Calculated properties

| crystal | symmetry | case | theory | mean atomic volume [Å^3/atom] | measured |
|---|---|---|---|---|---|
| Ba2LaNbO6 | C2/m, No. 12 | -3% biaxial strain in the (001) plane | PET-OMAD-S (machine-learned potential) | 16 | unstrained Ba2LaNbO6 (C2/m): volume 15.61 Å³/atom (300 K, diffraction) |
| RbAuC2N2 | R-3, No. 148 | - | PBE | 27 | RbAuC2N2 (C2/c): volume 22.07 Å³/atom (diffraction) |